Relaxed structures from a DFT study of W on Sb's site in Sb2Te3 (R-3m)

They can include metastable forms and reference structures, such as a clean host or a free molecule. Learned potentials proposed many of the starting structures, and made any amorphous part.

A periodic cell (Sb37Te57W, atomic moments summing to 2.4 μB), relaxed in r2SCAN+rVV10:
95
Lattice="-4.2864 9.8991 -10.3073 -15.0026 3.7122 0 -4.2864 12.3739 10.3073" pbc="T T T"
Te -19.287 13.614 -10.297
Sb -17.137 12.374 -8.312
Sb -12.856 12.38 -8.322
Sb -8.572 12.376 -8.321
Te -4.285 7.423 -6.622
Te -14.997 11.141 -6.616
Te -10.713 11.133 -6.623
Te -6.43 11.141 -6.618
Te -17.146 14.854 -6.616
Te -12.85 14.861 -6.615
Te -8.564 14.857 -6.616
Te -10.709 6.186 -3.663
Te -6.425 6.2 -3.657
Te -17.144 9.91 -3.661
Te -12.854 9.897 -3.661
Te -8.557 9.893 -3.654
Te -4.284 9.9 -3.663
Te -14.999 13.603 -3.654
Te -10.693 13.601 -3.651
Te -6.417 13.608 -3.659
Te -17.156 17.318 -3.66
Te -12.862 17.315 -3.659
Te -8.58 17.324 -3.67
Sb -12.858 4.947 -1.977
Sb -4.283 4.924 -2.001
Sb -14.995 8.655 -1.967
Sb -10.713 8.658 -1.953
Sb -6.422 8.664 -1.95
Sb -17.142 12.38 -1.959
Sb -8.593 12.389 -2.004
Sb -19.288 16.083 -1.953
Sb -14.966 16.105 -2.012
Sb -6.432 16.101 -1.96
Sb -17.155 19.806 -1.963
Sb -12.868 19.82 -1.957
Sb -8.578 19.797 -1.981
Sb -8.572 4.951 -1.95
Sb -12.86 12.353 -1.924
Sb -10.694 16.091 -1.917
Te -10.712 3.714 0.015
Te -6.423 3.71 0.006
Te -2.143 3.705 0.001
Te -12.855 7.424 0.009
Te -8.57 7.425 0.015
Te -14.997 11.132 0.002
Te -10.712 11.142 0.007
Te -12.856 14.848 0.009
Te -8.576 14.843 0.008
Te -19.29 18.569 0.004
Te -15.004 18.564 -0.004
Te -10.715 18.562 0.013
Te -21.432 22.276 0.011
Te -17.149 22.279 0.008
Te -12.863 22.274 0.017
Te -4.286 7.603 0.149
Te -17.299 14.76 0.142
Te -6.275 11.044 0.153
W -4.278 9.901 1.804
Sb -15.005 6.191 1.985
Sb -10.713 6.192 1.992
Sb -6.422 6.192 1.988
Sb -17.155 9.899 1.985
Sb -12.856 9.904 1.99
Sb -8.567 9.899 1.996
Sb -15.018 13.613 1.992
Sb -10.721 13.61 1.99
Sb -6.425 13.6 1.989
Sb -17.154 17.315 1.979
Sb -12.865 17.325 1.98
Sb -8.573 17.318 1.981
Sb -19.298 21.028 1.993
Sb -15.01 21.028 1.983
Sb -10.714 21.042 1.99
Te -6.225 8.779 3.452
Te -17.35 12.479 3.462
Te -19.294 15.853 3.458
Te -15.005 8.681 3.687
Te -10.705 8.663 3.694
Te -12.878 12.373 3.696
Te -8.567 12.376 3.694
Te -15.012 16.088 3.684
Te -10.722 16.093 3.683
Te -6.419 16.077 3.692
Te -17.16 19.782 3.689
Te -12.861 19.8 3.682
Te -15.02 11.146 6.639
Te -10.718 11.146 6.643
Te -6.429 11.135 6.636
Te -17.156 14.847 6.626
Te -12.859 14.853 6.642
Te -19.287 18.542 6.637
Te -8.573 14.873 6.657
Sb -15.013 13.618 8.329
Sb -10.739 13.616 8.369
Sb -6.409 13.607 8.363

A periodic cell (Sb37Te57W, charge +2, atomic moments summing to 0.9 μB), relaxed in r2SCAN+rVV10:
95
Lattice="-4.2864 9.8991 -10.3073 -15.0026 3.7122 0 -4.2864 12.3739 10.3073" pbc="T T T"
Te -4.291 9.901 -10.296
Sb -17.143 12.376 -8.306
Sb -12.868 12.367 -8.315
Sb -8.575 12.364 -8.321
Te -4.284 7.429 -6.617
Te -14.998 11.134 -6.615
Te -10.716 11.127 -6.615
Te -6.425 11.138 -6.618
Te -8.567 14.842 -6.616
Te -17.15 14.858 -6.617
Te -12.845 14.859 -6.621
Te -10.718 6.183 -3.658
Te -6.441 6.214 -3.658
Te -17.134 9.921 -3.666
Te -12.845 9.892 -3.654
Te -8.553 9.88 -3.658
Te -4.297 9.9 -3.675
Te -15.004 13.594 -3.668
Te -6.406 13.605 -3.663
Te -17.173 17.326 -3.668
Te -12.868 17.32 -3.669
Te -8.574 17.324 -3.677
Te -10.695 13.595 -3.648
Sb -12.865 4.948 -1.977
Sb -4.291 4.912 -2.013
Sb -14.988 8.659 -1.959
Sb -6.439 8.657 -1.968
Sb -17.148 12.379 -1.994
Sb -8.601 12.388 -2.014
Sb -19.297 16.093 -1.977
Sb -14.961 16.118 -2.021
Sb -6.415 16.115 -1.954
Sb -17.169 19.82 -1.954
Sb -12.855 19.833 -1.968
Sb -8.564 19.802 -1.988
Sb -8.589 4.951 -1.938
Sb -10.721 8.646 -1.943
Sb -12.868 12.347 -1.918
Sb -10.683 16.107 -1.927
Te -10.716 3.718 0.017
Te -6.423 3.723 0.02
Te -2.151 3.711 0.004
Te -12.856 7.427 0.011
Te -8.57 7.426 0.024
Te -15 11.137 0.01
Te -10.71 11.145 0.02
Te -8.578 14.845 0.016
Te -12.866 14.852 0.012
Te -19.294 18.569 0.003
Te -15.014 18.563 0.005
Te -10.722 18.559 0.012
Te -21.44 22.281 0.005
Te -17.156 22.288 0.003
Te -12.869 22.273 0.017
Te -4.291 7.634 0.175
Te -6.253 11.034 0.181
Te -17.335 14.744 0.167
W -4.29 9.898 1.779
Sb -15.011 6.179 1.977
Sb -10.724 6.189 1.984
Sb -6.426 6.164 1.98
Sb -17.161 9.883 1.99
Sb -12.873 9.912 1.981
Sb -8.591 9.91 1.995
Sb -14.998 13.632 1.979
Sb -10.724 13.629 1.986
Sb -6.448 13.613 1.993
Sb -17.121 17.33 1.972
Sb -12.854 17.338 1.987
Sb -8.58 17.332 1.98
Sb -19.3 21.025 1.984
Sb -14.994 21.041 1.984
Sb -10.713 21.045 1.993
Te -6.208 8.793 3.43
Te -17.378 12.504 3.433
Te -19.291 15.824 3.424
Te -15.02 8.683 3.675
Te -10.706 8.676 3.688
Te -12.896 12.395 3.681
Te -8.588 12.388 3.69
Te -15.01 16.094 3.683
Te -10.721 16.107 3.689
Te -6.424 16.076 3.684
Te -17.159 19.77 3.674
Te -12.861 19.808 3.687
Te -6.429 11.133 6.621
Te -15.021 11.156 6.638
Te -10.727 11.15 6.641
Te -17.167 14.852 6.615
Te -12.866 14.863 6.643
Te -19.3 18.556 6.641
Te -8.578 14.875 6.652
Sb -15.015 13.627 8.329
Sb -10.75 13.605 8.36
Sb -6.403 13.608 8.354

A periodic cell (Sb19Te30W, charge +3), relaxed in HSE06:
50
Lattice="10.7161 -3.7122 0 -4.2864 2.4748 -10.3073 0 14.8487 0" pbc="T T T"
Te -2.164 6.19 -10.25
Te 2.137 6.166 -10.274
Te -0.013 9.886 -10.27
Te 4.286 9.904 -10.295
Te 6.41 6.183 -10.241
Te 0.182 2.367 -10.145
Te 4.077 2.378 -10.084
Te 2.174 13.836 -10.145
W 2.118 1.234 -8.554
Sb 0.076 12.292 -8.384
Sb -2.174 16.146 -8.406
Sb 6.405 1.253 -8.309
Sb -0.07 4.98 -8.322
Sb 4.293 4.958 -8.3
Sb 2.172 8.612 -8.346
Sb -2.131 8.665 -8.265
Sb 6.471 8.666 -8.328
Sb 4.274 12.32 -8.344
Te 0.216 14.967 -6.972
Te 4.012 0.121 -6.924
Te 2.077 3.417 -6.928
Te -2.192 3.722 -6.652
Te 4.321 7.431 -6.659
Te 2.142 11.129 -6.67
Te 6.421 11.206 -6.681
Te 6.414 3.716 -6.633
Te 0.017 7.392 -6.634
Te -2.1 11.191 -6.647
Te 6.417 -1.22 -3.738
Te 4.289 9.906 -3.657
Te 8.601 9.932 -3.689
Te 2.184 13.589 -3.656
Te 0.049 2.498 -3.599
Te 4.305 2.49 -3.626
Te 8.579 2.465 -3.624
Te 2.144 6.182 -3.565
Te 6.464 6.197 -3.637
Te 0.002 9.86 -3.619
Sb 8.557 -2.484 -2.091
Sb 2.097 1.228 -1.97
Sb 6.423 1.24 -2.039
Sb 6.427 8.618 -2.046
Sb 4.295 12.376 -2.015
Sb 4.294 4.939 -1.908
Sb 0.017 5.031 -1.927
Sb 8.578 4.97 -1.9
Sb 2.135 8.711 -1.929
Sb 0.038 12.357 -1.946
Te 10.696 -3.7 -0.009
Te 2.141 11.167 -0.014

A periodic cell (Sb19Te30W, charge +2, net moment 1 μB), relaxed in HSE06:
50
Lattice="10.7161 -3.7122 0 -4.2864 2.4748 -10.3073 0 14.8487 0" pbc="T T T"
Te -2.171 6.209 -10.256
Te 2.133 6.183 -10.27
Te 6.427 6.198 -10.269
Te -0.012 9.888 -10.29
Te 4.281 9.904 -10.3
Te 0.168 2.384 -10.15
Te 2.153 13.816 -10.176
Te 4.097 2.398 -10.123
W 2.125 1.246 -8.556
Sb 4.271 12.34 -8.373
Sb 0.044 12.363 -8.354
Sb -2.162 16.128 -8.403
Sb 6.395 1.263 -8.326
Sb -0.052 4.972 -8.298
Sb 4.281 4.951 -8.27
Sb 2.161 8.641 -8.327
Sb -2.129 8.692 -8.277
Sb 6.454 8.669 -8.317
Te 4.021 0.117 -6.926
Te 2.091 3.458 -6.899
Te 0.194 14.974 -6.934
Te -2.196 3.721 -6.657
Te 2.141 11.168 -6.668
Te 6.417 11.201 -6.685
Te 6.406 3.72 -6.635
Te 0.004 7.422 -6.619
Te 4.293 7.463 -6.625
Te -2.13 11.214 -6.619
Te 6.437 -1.201 -3.71
Te 4.294 9.9 -3.668
Te 8.606 9.911 -3.693
Te 2.168 13.606 -3.665
Te 0.048 2.504 -3.603
Te 4.301 2.496 -3.611
Te 8.572 2.473 -3.619
Te 2.141 6.171 -3.573
Te 6.446 6.191 -3.624
Te -0.001 9.868 -3.629
Sb 6.441 8.637 -2.058
Sb 8.568 -2.474 -2.033
Sb 2.111 1.243 -1.993
Sb 6.423 1.254 -2.02
Sb 0.023 12.365 -1.966
Sb 4.297 12.368 -2.018
Sb 0.031 5.032 -1.927
Sb 8.579 4.972 -1.904
Sb 2.128 8.686 -1.927
Sb 4.298 4.976 -1.847
Te 10.697 -3.695 -0.014
Te 2.141 11.163 -0.014

A periodic cell (Sb19Te30W, charge +1, net moment 2 μB), relaxed in HSE06:
50
Lattice="10.7161 -3.7122 0 -4.2864 2.4748 -10.3073 0 14.8487 0" pbc="T T T"
Te -2.153 6.202 -10.272
Te 2.144 6.168 -10.296
Te 6.427 6.194 -10.278
Te -0.004 9.878 -10.298
Te 0.144 2.383 -10.176
Te 4.125 2.397 -10.175
Te 2.153 13.791 -10.188
W 2.128 1.225 -8.551
Sb 4.29 12.336 -8.371
Sb 0.047 12.357 -8.357
Sb -2.125 16.103 -8.371
Sb 6.374 1.235 -8.318
Sb -0.072 4.946 -8.307
Sb 4.286 4.93 -8.289
Sb 2.159 8.633 -8.336
Sb -2.132 8.67 -8.289
Sb 6.456 8.675 -8.32
Te 4.049 0.101 -6.891
Te 2.1 3.447 -6.905
Te 0.182 14.947 -6.895
Te 2.138 11.146 -6.674
Te 6.405 11.183 -6.663
Te -2.186 3.712 -6.624
Te 6.408 3.716 -6.629
Te -0.002 7.406 -6.635
Te 4.28 7.436 -6.641
Te -2.122 11.199 -6.629
Te 6.445 -1.215 -3.709
Te 4.284 9.899 -3.664
Te 8.603 9.898 -3.693
Te 2.184 13.606 -3.661
Te 0.037 2.497 -3.595
Te 4.306 2.494 -3.637
Te 8.592 2.461 -3.628
Te 2.135 6.172 -3.578
Te 6.446 6.18 -3.629
Te 0.01 9.868 -3.632
Sb 6.438 8.636 -2.075
Sb 8.592 -2.479 -2.002
Sb 2.13 1.249 -2
Sb 6.432 1.255 -2.002
Sb 0.018 12.37 -1.979
Sb 4.307 12.385 -2.022
Sb 0.021 5.028 -1.931
Sb 4.279 4.952 -1.865
Sb 8.571 4.962 -1.911
Sb 2.13 8.69 -1.928
Te -0.011 0.017 -0.032
Te 8.572 7.421 -0.003
Te 2.133 11.157 -0.009

A periodic cell (Sb19Te30W, net moment 3 μB), relaxed in HSE06:
50
Lattice="10.7161 -3.7122 0 -4.2864 2.4748 -10.3073 0 14.8487 0" pbc="T T T"
Te -2.154 6.206 -10.286
Te 2.141 6.174 -10.298
Te 6.431 6.192 -10.293
Te 0.002 9.883 -10.304
Te 0.124 2.394 -10.197
Te 4.14 2.397 -10.177
Te 2.158 13.763 -10.212
W 2.124 1.225 -8.576
Sb 0.033 12.367 -8.353
Sb 4.289 12.368 -8.36
Sb -2.12 16.092 -8.365
Sb 6.388 1.231 -8.318
Sb -0.019 4.932 -8.314
Sb 4.282 4.928 -8.313
Sb 2.162 8.646 -8.342
Sb -2.12 8.655 -8.307
Sb 6.452 8.686 -8.33
Te 4.066 0.112 -6.883
Te 2.111 3.462 -6.889
Te 0.172 14.941 -6.899
Te 4.271 7.432 -6.659
Te 2.138 11.161 -6.676
Te 6.423 11.169 -6.662
Te -2.171 3.703 -6.634
Te 6.412 3.718 -6.646
Te 0.005 7.423 -6.636
Te -2.128 11.196 -6.643
Te 6.441 -1.228 -3.699
Te 4.29 9.886 -3.656
Te 8.597 9.903 -3.669
Te 0.038 2.488 -3.592
Te 4.309 2.491 -3.613
Te 8.586 2.466 -3.619
Te 2.128 6.167 -3.584
Te 6.442 6.183 -3.62
Te 0.014 9.873 -3.627
Te 2.17 13.618 -3.649
Sb 8.579 -2.482 -1.981
Sb 6.427 1.246 -1.986
Sb 2.118 1.254 -1.979
Sb 6.427 8.635 -2.05
Sb 0.002 12.376 -1.968
Sb 4.295 12.385 -2.011
Sb 4.261 4.947 -1.867
Sb 0.017 5.015 -1.939
Sb 8.569 4.966 -1.909
Sb 2.122 8.685 -1.922
Te -0.007 0.016 -0.03
Te 8.574 7.423 -0.005
Te 2.14 11.154 -0.014

A periodic cell (Sb19Te30W, charge -1), relaxed in HSE06:
50
Lattice="10.7161 -3.7122 0 -4.2864 2.4748 -10.3073 0 14.8487 0" pbc="T T T"
Te -2.159 6.212 -10.292
Te -4.286 9.914 -10.305
Te 0.187 2.377 -10.203
Te 2.135 13.797 -10.192
Te 4.105 2.379 -10.149
W 2.12 1.236 -8.534
Sb 6.407 1.214 -8.384
Sb 2.179 8.642 -8.371
Sb 6.473 8.697 -8.38
Sb -2.111 16.075 -8.419
Sb -0.043 4.938 -8.311
Sb -2.128 8.672 -8.328
Sb 0.013 12.335 -8.344
Sb 4.285 12.355 -8.346
Sb 4.306 4.956 -8.221
Te 0.206 14.971 -6.978
Te 4.034 0.158 -6.95
Te 2.114 3.375 -6.939
Te -2.182 3.706 -6.692
Te 6.423 3.714 -6.656
Te 0.003 7.404 -6.664
Te 4.288 7.448 -6.651
Te 2.14 11.155 -6.685
Te 6.432 11.193 -6.685
Te -2.118 11.209 -6.641
Te 6.478 -1.225 -3.685
Te 0.014 9.821 -3.663
Te 4.297 9.868 -3.669
Te 8.611 9.896 -3.687
Te 2.186 13.627 -3.668
Te 4.312 2.441 -3.632
Te 0.035 2.499 -3.568
Te 8.563 2.499 -3.61
Te 2.095 6.11 -3.561
Te 6.435 6.219 -3.614
Sb 6.426 8.696 -2.077
Sb 2.137 1.226 -2.022
Sb 6.405 1.27 -1.969
Sb 0.021 12.357 -2.036
Sb 4.348 12.357 -2.037
Sb 8.584 -2.455 -1.929
Sb -0.06 4.979 -1.913
Sb 8.525 4.979 -1.905
Sb 2.068 8.622 -1.939
Sb 4.269 4.991 -1.841
Te -0.005 14.838 -0.053
Te 6.438 3.691 -0.006
Te 4.3 7.389 -0.021
Te 8.593 7.433 -0.007
Te 2.151 11.136 -0.039

A periodic cell (Sb19Te30W, charge -1, net moment 2 μB), relaxed in HSE06:
50
Lattice="10.7161 -3.7122 0 -4.2864 2.4748 -10.3073 0 14.8487 0" pbc="T T T"
Te -2.152 6.199 -10.275
Te 2.144 6.169 -10.294
Te 6.43 6.194 -10.28
Te 0.009 9.893 -10.298
Te 4.295 9.911 -10.299
Te 0.13 2.381 -10.215
Te 4.134 2.407 -10.182
Te 2.157 13.771 -10.23
W 2.121 1.222 -8.584
Sb 6.469 8.698 -8.357
Sb 4.284 12.384 -8.354
Sb -2.125 16.093 -8.366
Sb 6.384 1.225 -8.323
Sb 0.003 4.908 -8.318
Sb 4.298 4.937 -8.319
Sb 2.175 8.641 -8.341
Sb -2.099 8.655 -8.308
Sb 0.027 12.367 -8.344
Te 4.06 0.13 -6.885
Te 2.125 3.454 -6.911
Te 0.164 14.946 -6.915
Te -2.18 3.715 -6.65
Te 6.425 3.721 -6.668
Te 0.01 7.404 -6.654
Te 4.285 7.434 -6.673
Te -2.119 11.206 -6.65
Te 2.139 11.161 -6.677
Te 6.414 11.181 -6.676
Te 6.444 -1.232 -3.698
Te 4.286 9.862 -3.656
Te 8.603 9.91 -3.669
Te 0.038 2.485 -3.592
Te 4.307 2.503 -3.599
Te 8.586 2.475 -3.605
Te 2.123 6.161 -3.558
Te 6.446 6.178 -3.617
Te 0.017 9.867 -3.613
Te 2.167 13.616 -3.647
Sb 6.401 8.623 -2.053
Sb 8.551 -2.5 -1.957
Sb 6.421 1.246 -1.98
Sb 2.107 1.265 -1.977
Sb 0.002 12.387 -1.976
Sb 4.296 12.382 -2.017
Sb -0.002 4.995 -1.932
Sb 8.567 4.972 -1.89
Sb 2.104 8.671 -1.905
Sb 4.253 4.946 -1.842
Te -0.004 0.015 -0.028
Te 2.147 11.16 -0.015

A periodic cell (Sb19Te30W, charge +3), relaxed in DD-RSH-CAM:
50
Lattice="10.7161 -3.7122 0 -4.2864 2.4748 -10.3073 0 14.8487 0" pbc="T T T"
Te 2.137 6.163 -10.275
Te -0.015 9.878 -10.272
Te 4.283 9.902 -10.296
Te -2.169 6.192 -10.249
Te 6.414 6.185 -10.239
Te 0.177 2.37 -10.139
Te 4.081 2.385 -10.083
Te 2.178 13.83 -10.14
W 2.121 1.238 -8.537
Sb 0.069 12.294 -8.377
Sb -2.174 16.139 -8.394
Sb 6.408 1.253 -8.299
Sb -0.07 4.984 -8.312
Sb 4.293 4.962 -8.289
Sb 2.169 8.617 -8.332
Sb -2.134 8.668 -8.25
Sb 6.469 8.668 -8.318
Sb 4.277 12.318 -8.335
Te 0.214 14.96 -6.956
Te 4.01 0.12 -6.905
Te 2.072 3.414 -6.909
Te -2.19 3.718 -6.617
Te 6.41 3.715 -6.6
Te 0.018 7.398 -6.602
Te 4.32 7.437 -6.626
Te 2.138 11.13 -6.642
Te -2.106 11.196 -6.612
Te 6.424 11.203 -6.645
Te 6.414 -1.218 -3.769
Te 4.3 2.492 -3.656
Te 8.582 2.466 -3.65
Te 6.468 6.188 -3.671
Te 4.299 9.903 -3.689
Te 8.609 9.926 -3.726
Te 2.181 13.591 -3.683
Te 0.05 2.511 -3.624
Te 2.151 6.187 -3.592
Te 0.005 9.856 -3.647
Sb 8.558 -2.483 -2.105
Sb 6.428 8.619 -2.058
Sb 2.103 1.228 -1.976
Sb 6.423 1.239 -2.047
Sb 0.034 12.359 -1.963
Sb 4.298 12.373 -2.023
Sb 4.294 4.941 -1.925
Sb 0.011 5.024 -1.93
Sb 8.576 4.969 -1.913
Sb 2.14 8.706 -1.941
Te 10.692 -3.696 -0.015
Te 2.142 11.168 -0.014

A periodic cell (Sb19Te30W, charge +2, net moment 1 μB), relaxed in DD-RSH-CAM with forces of up to 0.10 eV/Å left:
50
Lattice="10.7161 -3.7122 0 -4.2864 2.4748 -10.3073 0 14.8487 0" pbc="T T T"
Te -2.173 6.21 -10.253
Te 2.134 6.178 -10.271
Te 6.427 6.193 -10.26
Te -0.012 9.888 -10.287
Te 4.283 9.904 -10.297
Te 2.152 13.805 -10.175
Te 0.159 2.387 -10.139
Te 4.107 2.41 -10.126
W 2.137 1.244 -8.544
Sb 4.273 12.347 -8.363
Sb 0.039 12.358 -8.351
Sb -2.168 16.124 -8.395
Sb 6.389 1.263 -8.316
Sb -0.053 4.976 -8.287
Sb 4.279 4.956 -8.26
Sb 2.158 8.641 -8.316
Sb -2.132 8.697 -8.261
Sb 6.458 8.668 -8.309
Te 4.02 0.117 -6.892
Te 2.084 3.451 -6.889
Te 0.195 14.979 -6.934
Te 6.413 11.196 -6.655
Te -2.201 3.718 -6.626
Te 6.406 3.722 -6.601
Te 0.002 7.428 -6.587
Te 4.298 7.47 -6.595
Te -2.132 11.215 -6.584
Te 2.142 11.166 -6.644
Te 6.437 -1.198 -3.749
Te 6.456 6.187 -3.662
Te 0.004 9.864 -3.656
Te 4.3 9.897 -3.708
Te 8.609 9.904 -3.728
Te 2.169 13.608 -3.69
Te 0.045 2.518 -3.625
Te 4.296 2.504 -3.63
Te 8.576 2.473 -3.648
Te 2.145 6.167 -3.592
Sb 6.437 8.641 -2.062
Sb 8.563 -2.47 -2.044
Sb 2.114 1.239 -1.992
Sb 6.423 1.247 -2.02
Sb 0.022 12.368 -1.98
Sb 4.304 12.368 -2.023
Sb 0.02 5.025 -1.928
Sb 4.301 4.98 -1.869
Sb 8.575 4.969 -1.917
Sb 2.135 8.681 -1.939
Te 10.696 -3.691 -0.02
Te 2.142 11.161 -0.014

A periodic cell (Sb19Te30W, charge +1, net moment 2 μB), relaxed in DD-RSH-CAM:
50
Lattice="10.7161 -3.7122 0 -4.2864 2.4748 -10.3073 0 14.8487 0" pbc="T T T"
Te -2.158 6.201 -10.27
Te 2.144 6.166 -10.295
Te 6.426 6.192 -10.275
Te -0.004 9.877 -10.296
Te 0.136 2.388 -10.173
Te 4.127 2.401 -10.174
Te 2.156 13.784 -10.185
W 2.126 1.227 -8.541
Sb 4.292 12.338 -8.362
Sb 0.043 12.354 -8.351
Sb -2.127 16.104 -8.362
Sb 6.375 1.236 -8.309
Sb -0.069 4.95 -8.298
Sb 4.283 4.934 -8.28
Sb 2.157 8.634 -8.327
Sb -2.133 8.67 -8.279
Sb 6.454 8.676 -8.313
Te 4.045 0.101 -6.865
Te 2.095 3.445 -6.878
Te 0.186 14.945 -6.87
Te -2.186 3.711 -6.588
Te 6.407 3.717 -6.594
Te -0.002 7.411 -6.596
Te 4.279 7.44 -6.606
Te 2.136 11.146 -6.64
Te -2.126 11.202 -6.592
Te 6.409 11.183 -6.627
Te 6.445 -1.216 -3.748
Te 4.306 2.5 -3.665
Te 8.594 2.46 -3.659
Te 6.446 6.173 -3.667
Te 0.012 9.865 -3.665
Te 4.287 9.897 -3.702
Te 8.609 9.893 -3.732
Te 2.186 13.606 -3.698
Te 0.036 2.504 -3.629
Te 2.141 6.174 -3.612
Sb 6.439 8.637 -2.081
Sb 8.59 -2.479 -2.013
Sb 2.133 1.246 -2.004
Sb 6.431 1.251 -2.009
Sb 0.018 12.37 -1.989
Sb 4.308 12.384 -2.028
Sb 0.02 5.023 -1.934
Sb 4.279 4.954 -1.876
Sb 8.57 4.962 -1.922
Sb 2.134 8.687 -1.937
Te -0.009 0.018 -0.032
Te 8.57 7.421 -0.003
Te 2.135 11.157 -0.008

A periodic cell (Sb19Te30W, net moment 3 μB), relaxed in DD-RSH-CAM with forces of up to 0.11 eV/Å left:
50
Lattice="10.7161 -3.7122 0 -4.2864 2.4748 -10.3073 0 14.8487 0" pbc="T T T"
Te -2.157 6.204 -10.281
Te 2.141 6.173 -10.297
Te 6.43 6.19 -10.29
Te 0.001 9.884 -10.301
Te 0.121 2.396 -10.195
Te 4.14 2.4 -10.174
Te 2.159 13.761 -10.211
W 2.121 1.225 -8.566
Sb 4.289 12.367 -8.354
Sb -2.123 16.093 -8.357
Sb 6.389 1.232 -8.309
Sb -0.022 4.935 -8.306
Sb 4.283 4.932 -8.305
Sb 2.161 8.647 -8.334
Sb -2.121 8.657 -8.296
Sb 6.452 8.685 -8.324
Sb 0.031 12.365 -8.347
Te 4.058 0.117 -6.857
Te 2.109 3.454 -6.865
Te 0.176 14.942 -6.873
Te -2.174 3.706 -6.596
Te 6.411 3.719 -6.611
Te 0.005 7.423 -6.602
Te 4.271 7.435 -6.627
Te -2.129 11.199 -6.607
Te 2.137 11.159 -6.642
Te 6.42 11.171 -6.63
Te 6.442 -1.228 -3.739
Te 8.588 2.466 -3.651
Te 6.444 6.177 -3.657
Te 0.015 9.87 -3.658
Te 4.291 9.886 -3.691
Te 8.602 9.902 -3.706
Te 2.172 13.615 -3.684
Te 0.039 2.492 -3.624
Te 4.311 2.495 -3.641
Te 2.134 6.167 -3.618
Sb 6.428 8.637 -2.055
Sb 8.579 -2.481 -1.992
Sb 2.122 1.25 -1.983
Sb 6.428 1.243 -1.992
Sb 0.003 12.375 -1.977
Sb 4.295 12.384 -2.019
Sb 4.263 4.949 -1.878
Sb 0.014 5.011 -1.943
Sb 8.568 4.964 -1.918
Sb 2.125 8.682 -1.931
Te -0.005 0.015 -0.03
Te 8.572 7.425 -0.004
Te 2.142 11.153 -0.013

A periodic cell (Sb19Te30W, charge -1), relaxed in DD-RSH-CAM:
50
Lattice="10.7161 -3.7122 0 -4.2864 2.4748 -10.3073 0 14.8487 0" pbc="T T T"
Te -2.159 6.211 -10.285
Te 6.424 6.199 -10.299
Te 0.188 2.378 -10.195
Te 2.138 13.797 -10.186
Te 4.099 2.378 -10.142
W 2.115 1.234 -8.52
Sb 6.411 1.216 -8.376
Sb 2.178 8.643 -8.363
Sb 6.472 8.697 -8.371
Sb -2.116 16.076 -8.409
Sb -0.044 4.945 -8.304
Sb -2.129 8.676 -8.317
Sb 0.01 12.328 -8.339
Sb 4.285 12.353 -8.338
Sb 4.306 4.96 -8.213
Te 0.212 14.969 -6.958
Te 4.028 0.169 -6.934
Te 2.11 3.368 -6.922
Te -2.185 3.708 -6.655
Te 2.138 11.155 -6.651
Te 6.43 11.197 -6.651
Te 6.425 3.714 -6.621
Te 0.003 7.406 -6.63
Te 4.291 7.453 -6.617
Te -2.122 11.213 -6.603
Te 6.483 -1.225 -3.723
Te 4.309 2.447 -3.662
Te 6.434 6.212 -3.65
Te 0.017 9.812 -3.697
Te 4.292 9.867 -3.704
Te 8.614 9.894 -3.725
Te 2.19 13.627 -3.7
Te 0.034 2.508 -3.598
Te 8.566 2.499 -3.638
Te 2.103 6.106 -3.596
Sb 6.427 8.695 -2.083
Sb 2.137 1.224 -2.024
Sb 6.406 1.266 -1.976
Sb 2.075 8.619 -1.95
Sb 0.022 12.353 -2.048
Sb 4.347 12.357 -2.047
Sb 8.587 -2.459 -1.942
Sb -0.062 4.978 -1.915
Sb 4.272 4.99 -1.856
Sb 8.527 4.979 -1.915
Te -0.003 14.833 -0.053
Te 6.439 3.69 -0.004
Te 4.298 7.393 -0.017
Te 8.592 7.438 -0.007
Te 2.152 11.136 -0.04

A periodic cell (Sb19Te30W, charge -1, net moment 2 μB), relaxed in DD-RSH-CAM:
50
Lattice="10.7161 -3.7122 0 -4.2864 2.4748 -10.3073 0 14.8487 0" pbc="T T T"
Te -2.154 6.197 -10.269
Te 2.144 6.168 -10.292
Te 6.43 6.191 -10.277
Te 0.008 9.893 -10.295
Te 4.293 9.914 -10.299
Te 0.126 2.383 -10.217
Te 4.137 2.41 -10.184
Te 2.156 13.765 -10.234
W 2.121 1.221 -8.577
Sb -2.128 16.094 -8.357
Sb 6.383 1.228 -8.312
Sb 0 4.913 -8.308
Sb 4.297 4.941 -8.309
Sb 2.172 8.643 -8.329
Sb -2.103 8.659 -8.291
Sb 6.467 8.698 -8.346
Sb 0.025 12.367 -8.338
Sb 4.282 12.382 -8.346
Te 4.052 0.132 -6.861
Te 2.122 3.443 -6.889
Te 0.168 14.948 -6.897
Te 2.136 11.161 -6.65
Te 6.412 11.183 -6.651
Te -2.183 3.716 -6.621
Te 6.423 3.722 -6.64
Te 0.01 7.404 -6.626
Te 4.286 7.438 -6.646
Te -2.123 11.209 -6.621
Te 6.444 -1.231 -3.727
Te 4.288 9.862 -3.684
Te 8.606 9.909 -3.697
Te 2.169 13.617 -3.674
Te 0.035 2.49 -3.614
Te 4.308 2.507 -3.62
Te 8.59 2.474 -3.626
Te 2.129 6.162 -3.582
Te 6.448 6.171 -3.644
Te 0.018 9.862 -3.64
Sb 6.407 8.626 -2.06
Sb 8.554 -2.498 -1.973
Sb 6.421 1.245 -1.989
Sb 2.11 1.261 -1.981
Sb 0.003 12.384 -1.991
Sb 4.295 12.379 -2.029
Sb 4.259 4.949 -1.859
Sb -0.002 4.99 -1.934
Sb 8.567 4.969 -1.901
Sb 2.11 8.669 -1.919
Te -0.003 0.014 -0.029
Te 2.149 11.162 -0.015
